With r2SCAN+rVV10, we obtain for GeSe2 (C2/c) a r2SCAN Boltzmann-transport lattice thermal conductivity κ_l along the best-conducting direction at 300 K of 11.65 W/(m K).
Calculations on chalcopyrite zinc tin phosphide with r2SCAN+rVV10 yield a r2SCAN Boltzmann-transport lattice thermal conductivity κ_l along the best-conducting direction at 300 K of 41.42 W/(m K).
With r2SCAN, we obtain for strontium germanate (SrGeO3) (P-1) a r2SCAN Boltzmann-transport lattice thermal conductivity κ_l along the best-conducting direction at 300 K of 2.56 W/(m K).
Calculations on ternary skutterudite Ge3Ir2Se3 with r2SCAN yield a r2SCAN Boltzmann-transport lattice thermal conductivity κ_l along the best-conducting direction at 300 K of 9.95 W/(m K).
With r2SCAN+rVV10, we obtain for monoclinic cobalt diantimonide (temperature: 300) (remark: without scattering by electrons; metallic, and in good metals electrons carry most of the heat; the lattice part leaves out scattering by electrons, so may be too high) a r2SCAN Boltzmann-transport lattice thermal conductivity κ_l along the best-conducting direction at 300 K of 17.86 W/(m K), an average LTC at 300 K excluding isotope scattering, from r2SCAN Boltzmann transport calculations of 15.29 W/(m K), a lattice thermal conductivity along the a axis at 300 K from the Boltzmann transport equation with r2SCAN of 15.53 W/(m K), a lattice thermal cond. κ_latt ∥ b (T = 300 K, r2SCAN, Boltzmann eq.) of 16.49 W/(m K) and a c-axis lattice thermal conductivity at 300 K from the Boltzmann transport equation with r2SCAN of 16.43 W/(m K).
With r2SCAN+rVV10, we obtain for chalcopyrite MgSnSb2 a r2SCAN Boltzmann-transport lattice thermal conductivity κ_l along the best-conducting direction at 300 K of 7.93 W/(m K).
With r2SCAN+rVV10, we obtain for Li2SrGeTe4 (I-42m) a r2SCAN Boltzmann-transport lattice thermal conductivity κ_l along the best-conducting direction at 300 K of 1.38 W/(m K).
With r2SCAN+rVV10, we obtain for In2 P4 Sr3 (Pnnm) a r2SCAN Boltzmann-transport lattice thermal conductivity κ_l along the best-conducting direction at 300 K of 4.70 W/(m K).
Calculations on erbium disilicate (Er2Si2O7) (C2/m) with r2SCAN yield a r2SCAN Boltzmann-transport lattice thermal conductivity κ_l along the best-conducting direction at 300 K of 10.98 W/(m K).
Calculations on LiBC (P63/mmc) with r2SCAN+rVV10 yield a r2SCAN Boltzmann-transport lattice thermal conductivity κ_l along the best-conducting direction at 300 K of 132.71 W/(m K).
With r2SCAN+rVV10, we obtain for ZnBeTe2 (I-42d) (temperature: 300, grain: 20) a r2SCAN Boltzmann-transport lattice thermal conductivity κ_l along the best-conducting direction at 300 K of 17.18 W/(m K), an average LTC at 300 K excluding isotope scattering, from r2SCAN Boltzmann transport calculations of 17.74 W/(m K), a Γ_4ph/Γ_total of heat-carrying phonons at 300 K (r2SCAN, BTE) of 9.6 %, a phonon MFP at 50% of cumulative κ_L at 300 K from the Boltzmann transport equation with r2SCAN of 204.1 nm, a lattice thermal conductivity along the a axis at 300 K from the Boltzmann transport equation with r2SCAN of 17.18 W/(m K) and a lattice thermal cond. κ_latt ∥ b (T = 300 K, r2SCAN, Boltzmann eq.) of 17.18 W/(m K).
With r2SCAN, we obtain for Cu3TaTe4 (P-43m) a r2SCAN Boltzmann-transport lattice thermal conductivity κ_l along the best-conducting direction at 300 K of 4.37 W/(m K) and a lattice thermal conductivity enhancement on isotopic purification at 300 K (r2SCAN) of 1.18 %.
Experiment gives CuInTe2 (I-42d) a thermal conductivity of 4.9 W/(m K) (chalcopyrite, 300 K). Calculations on chalcopyrite copper indium telluride (temperature: 300) with r2SCAN+rVV10 yield a r2SCAN Boltzmann-transport lattice thermal conductivity κ_l along the best-conducting direction at 300 K of 8.21 W/(m K), an average LTC at 300 K excluding isotope scattering, from r2SCAN Boltzmann transport calculations of 8.27 W/(m K), a Γ_4ph/Γ_total of heat-carrying phonons at 300 K (r2SCAN, BTE) of 19.0 %, a phonon MFP at 50% of cumulative κ_L at 300 K from the Boltzmann transport equation with r2SCAN of 137.4 nm, a lattice thermal conductivity along the a axis at 300 K from the Boltzmann transport equation with r2SCAN of 8.21 W/(m K) and a lattice thermal cond. κ_latt ∥ b (T = 300 K, r2SCAN, Boltzmann eq.) of 8.21 W/(m K).
With r2SCAN, we obtain for Cd1 Cu2 S2 Se2 Si1 (C2) a r2SCAN Boltzmann-transport lattice thermal conductivity κ_l along the best-conducting direction at 300 K of 3.53 W/(m K).
With r2SCAN+rVV10, we obtain for Pt4SeS3 (P-4m2) a r2SCAN Boltzmann-transport lattice thermal conductivity κ_l along the best-conducting direction at 300 K of 49.31 W/(m K) and a κ_L enhancement of the isotopically pure crystal over natural abundance at 300 K in r2SCAN with van der Waals interactions of 2.3 %.
Calculations on Li2 Si1 Sr1 Te4 (I-42m) with r2SCAN yield a r2SCAN Boltzmann-transport lattice thermal conductivity κ_l along the best-conducting direction at 300 K of 1.42 W/(m K) and a lattice thermal conductivity enhancement on isotopic purification at 300 K (r2SCAN) of 2.2 %.
With r2SCAN+rVV10, we obtain for Ba2 Ga1 Te5 Y1 (Cmc2_1) a r2SCAN Boltzmann-transport lattice thermal conductivity κ_l along the best-conducting direction at 300 K of 2.59 W/(m K) and a r²SCAN+vdW ratio κ_ph(50 nm grains)/κ_ph(bulk) at 300 K of 66.5 %.
With r2SCAN, we obtain for Ag1 Al1 S4 Zn2 (I-42m) a r2SCAN Boltzmann-transport lattice thermal conductivity κ_l along the best-conducting direction at 300 K of 4.65 W/(m K) and a lattice thermal conductivity enhancement on isotopic purification at 300 K (r2SCAN) of 1.82 %.
With r2SCAN+rVV10, we obtain for ZnSnAsP (I212121) a r2SCAN Boltzmann-transport lattice thermal conductivity κ_l along the best-conducting direction at 300 K of 25.98 W/(m K).
As measured, Lu2Si2O7 (C2/m) has a thermal conductivity of 4.4 W/(m K) (295 K). With r2SCAN, we obtain for beta-lutetium pyrosilicate (temperature: 300) a r2SCAN Boltzmann-transport lattice thermal conductivity κ_l along the best-conducting direction at 300 K of 11.29 W/(m K), an average LTC at 300 K excluding isotope scattering, from r2SCAN Boltzmann transport calculations of 9.25 W/(m K), a Γ_4ph/Γ_total of heat-carrying phonons at 300 K (r2SCAN, BTE) of 10.7 %, a phonon MFP at 50% of cumulative κ_L at 300 K from the Boltzmann transport equation with r2SCAN of 70.4 nm, a lattice thermal conductivity along the a axis at 300 K from the Boltzmann transport equation with r2SCAN of 10.94 W/(m K) and a lattice thermal cond. κ_latt ∥ b (T = 300 K, r2SCAN, Boltzmann eq.) of 7.26 W/(m K).
With r2SCAN+rVV10, we obtain for Ga1 Sc1 Te3 (Cmc2_1) a r2SCAN Boltzmann-transport lattice thermal conductivity κ_l along the best-conducting direction at 300 K of 5.70 W/(m K).
Calculations on Zn3SeS2 (Cc) with r2SCAN yield a r2SCAN Boltzmann-transport lattice thermal conductivity κ_l along the best-conducting direction at 300 K of 19.35 W/(m K).
With r2SCAN, we obtain for B3 La1 O10 Sr4 (Cm) a r2SCAN Boltzmann-transport lattice thermal conductivity κ_l along the best-conducting direction at 300 K of 1.37 W/(m K).
Calculations on Fe1 Sb1 Se1 (P2_1/c) with r2SCAN+rVV10 yield a r2SCAN Boltzmann-transport lattice thermal conductivity κ_l along the best-conducting direction at 300 K of 18.07 W/(m K).
With r2SCAN+rVV10, we obtain for ordered GaSe0.75S0.25 (P2_1/m) (temperature: 300) a r2SCAN Boltzmann-transport lattice thermal conductivity κ_l along the best-conducting direction at 300 K of 22.49 W/(m K), an average LTC at 300 K excluding isotope scattering, from r2SCAN Boltzmann transport calculations of 15.70 W/(m K), a Γ_4ph/Γ_total of heat-carrying phonons at 300 K (r2SCAN, BTE) of 9.0 %, a phonon MFP at 50% of cumulative κ_L at 300 K from the Boltzmann transport equation with r2SCAN of 133.7 nm, a lattice thermal conductivity along the a axis at 300 K from the Boltzmann transport equation with r2SCAN of 21.11 W/(m K) and a lattice thermal cond. κ_latt ∥ b (T = 300 K, r2SCAN, Boltzmann eq.) of 22.49 W/(m K).
Calculations on Mg2 S1 Se2 Zn1 (Cmc2_1) with r2SCAN yield a r2SCAN Boltzmann-transport lattice thermal conductivity κ_l along the best-conducting direction at 300 K of 11.18 W/(m K).
Calculations on Ba1 S3 Sn2 (P2_1/m) with r2SCAN+rVV10 yield a r2SCAN Boltzmann-transport lattice thermal conductivity κ_l along the best-conducting direction at 300 K of 0.99 W/(m K).
Calculations on Hg2 Te3 Zn1 (Cc) with r2SCAN+rVV10 yield a r2SCAN Boltzmann-transport lattice thermal conductivity κ_l along the best-conducting direction at 300 K of 0.69 W/(m K).
With r2SCAN+rVV10, we obtain for AgAlGeTe4 (I-4) a r2SCAN Boltzmann-transport lattice thermal conductivity κ_l along the best-conducting direction at 300 K of 2.50 W/(m K).
Calculations on ordered Hg0.5Cd0.5S (P3m1) with r2SCAN yield a r2SCAN Boltzmann-transport lattice thermal conductivity κ_l along the best-conducting direction at 300 K of 2.04 W/(m K).
With r2SCAN, we obtain for chalcopyrite silver gallium selenide a r2SCAN Boltzmann-transport lattice thermal conductivity κ_l along the best-conducting direction at 300 K of 0.84 W/(m K).
Calculations on CuPt-type In0.5Ga0.5P with r2SCAN yield a r2SCAN Boltzmann-transport lattice thermal conductivity κ_l along the best-conducting direction at 300 K of 45.66 W/(m K) and a lattice thermal conductivity enhancement on isotopic purification at 300 K (r2SCAN) of 2.66 %.